Computed values

- SrCu4Sn2 [I4/mcm], +1.2% biaxial strain in the (001) plane: AM05 DOS near EF (about ±0.4 eV) 0.299 states/eV per atom
- Pt₅Ni [P4/mmm, tetragonal], spin polarization neglected: r2SCAN meta-GGA DOS near EF (about ±0.4 eV) 1.492 states/eV per atom, energy with respect to the ferromagnetically initialized state 197.7 meV per Ni atom
- Sn₄Zn₄Se₇Te [P3m1, trigonal], lattice parameters set to Hg₄Zn₄Se₇Te values: DFT-LDA DOS near EF (about ±0.4 eV) 0.164 states/eV per atom
- Al5GaAs5Se [P1], on the lattice of ScAl5As5Se: HSE06 hybrid DFT DOS near EF (about ±0.4 eV) 0.253 states/eV per atom
- LaCu2O4 [I41/a]: vdW-DF-cx+U DOS near EF (about ±0.4 eV) 0.407 states/eV per atom, spin polarization around the Fermi energy 9.22 %, largest atomic spin magnetic moment 0.191 Bohr magnetons
- WPS5 [C2/c]: HSE06 hybrid DFT DOS near EF (about ±0.4 eV) 0.261 states/eV per atom
- Zr₄TiRuN₆ [Amm2, orthorhombic]: r2SCAN meta-GGA DOS near EF (about ±0.4 eV) 0.380 states/eV per atom
- spinel MgV₂O₄ [Fd3̄m, cubic]: LAK (remark: not the ground state) DOS near EF (about ±0.4 eV) 0.506 states/eV per atom, spin polarization around the Fermi energy 99.94 %, largest atomic spin magnetic moment 1.844 Bohr magnetons [lab value: ordered moment 0.47 μB (for V, the component along c, at a low temperature, by neutron diffraction, on a single crystal)]
- In₈Bi₂AsP₃ [Pm, monoclinic]: r2SCAN meta-GGA DOS near EF (about ±0.4 eV) 0.338 states/eV per atom, isotropic shear modulus μ (Hill approximation) 22.29 GPa, Young's modulus (Voigt–Reuss–Hill average) 58.82 GPa, VRH Poisson's ratio 0.320, polycrystalline longitudinal sound velocity 3.443 km/s, shear sound speed (polycrystalline) 1.773 km/s
- Nb₁₁Ta [Cmmm, orthorhombic], under an applied pressure of 3 GPa: r2SCAN meta-GGA DOS near EF (about ±0.4 eV) 1.353 states/eV per atom
- ZnAs₂ [Pa3̄, cubic]: GGA-PBEsol DOS near EF (about ±0.4 eV) 0.529 states/eV per atom
- PbSi₅Ge₆ [P3m1, trigonal], under an applied pressure of 1 GPa: HSE06 hybrid DFT DOS near EF (about ±0.4 eV) 0.112 states/eV per atom